[r2SCAN+SOC] trigonal InAl2As2Bi in P3m1: formation energy from the elements = -0.28 eV/atom
[AM05] Hg4SSe3 in P3m1: formation energy from the elements = -0.29 eV/atom
[r²SCAN] cubic LiK2SbI6 in Fm-3m: formation energy from the elements = -1.18 eV/atom
[GGA-PBEsol] NiCo2Te4 in Fd-3m: formation energy from the elements = -0.26 eV/atom
[GGA-PBEsol] trigonal Pb3Ge5 in P3m1: formation energy from the elements = 0.23 eV/atom
[MACE-MPA-0 (machine-learned potential)] hexagonal Sn2Au3Pd3 in P-6m2: formation energy from the elements = -0.27 eV/atom
[PET-OMat-S (machine-learned potential)] Ge3Si3N8 in C2: formation energy from the elements = -0.56 eV/atom
[optB88-vdW] orthorhombic Sn4Na9 in Cmcm (remark: doubtful: it includes the strain energy of another functional's geometry): formation energy from the elements = -0.24 eV/atom
[GGA-PBE] CdCuO2 in P-4m2: formation energy from the elements = -0.86 eV/atom
[MACE-MPA-0 (machine-learned potential)] hexagonal Sn2CuNi3 in P-6m2: formation energy from the elements = -0.07 eV/atom
[AM05] MnCoAs in P4/nmm (remark: doubtful: it includes the strain energy of another functional's geometry): formation energy from the elements = -0.28 eV/atom
[DFT-LDA] monoclinic Bi2Sn6AuNi in P2: formation energy from the elements = -0.06 eV/atom
[GGA-PBE] orthorhombic Ta3HfSi4 in Pmm2 (remark: doubtful: it includes the strain energy of another functional's geometry): formation energy from the elements = -0.29 eV/atom
[PET-MAD-S 1.6+D3(BJ) (machine-learned potential)] ZnGeN2 in P21/c: formation energy from the elements = -0.33 eV/atom
[DFT-LDA] orthorhombic Ta2Na2P3Cl3 in Amm2 (remark: doubtful: it includes the strain energy of another functional's geometry): formation energy from the elements = -0.65 eV/atom
[PET-MAD-S 1.6 (machine-learned potential)] hexagonal V3Cu2S6Te in P-62m: formation energy from the elements = -0.79 eV/atom
[GGA-PBE] rutile HfO2: formation energy from the elements = -3.52 eV/atom [measured: HfO2 (phase not stated): formation enthalpy -1114 kJ/mol (298 K)]
[MACE-MPA-0 (machine-learned potential)] monoclinic VTi3HfN5 in Cm: formation energy from the elements = -1.64 eV/atom
[SevenNet-0 (machine-learned potential)] orthorhombic TiZrSiGe in Pmm2: formation energy from the elements = -0.62 eV/atom
[GGA-PBE] monoclinic Zr4HfN5 in C2/m (remark: doubtful: it includes the strain energy of another functional's geometry): formation energy from the elements = -1.78 eV/atom
[GGA-PBEsol] Cs2PbGeBr6 in P4/mmm: formation energy from the elements = -1.33 eV/atom
[MACE-MPA-0 (machine-learned potential)] Ni3Sb2PBr in C2: formation energy from the elements = -0.17 eV/atom
[GGA-PBEsol] tetragonal Ba3Si2 in P4_32_12: formation energy from the elements = -0.41 eV/atom
[rev-vdW-DF2] orthorhombic GeS in Cmcm: formation energy from the elements = -0.36 eV/atom [measured: GeS (orthorhombic, Pnma): formation enthalpy -69 kJ/mol]
[WC] rhombohedral KCsClI in R3m (remark: doubtful: it includes the strain energy of another functional's geometry): formation energy from the elements = -1.81 eV/atom
[DFT-LDA] LaCuGa3 in I-4m2: formation energy from the elements = -0.56 eV/atom
[MACE-MPA-0 (machine-learned potential)] hexagonal La10Ge3Si3 in P-62m: formation energy from the elements = -0.64 eV/atom
[GGA-PBEsol] L12 GaPt3 in Pm-3m: formation energy from the elements = -0.45 eV/atom [measured: formation enthalpy -165 kJ/mol (powder, direct synthesis calorimetry at 1373 K)]
[GGA-PBE] LaPd5 in P6/mmm (remark: doubtful: it includes the strain energy of another functional's geometry): formation energy from the elements = -0.55 eV/atom
[r²SCAN] orthorhombic Ti2SiGe in Pmmm: formation energy from the elements = -0.49 eV/atom
[PET-OMat-S (machine-learned potential)] triclinic GaInAsP in P1: formation energy from the elements = -0.28 eV/atom
[GGA-PBE] rhombohedral Cd5STe4 in R3m: formation energy from the elements = -0.46 eV/atom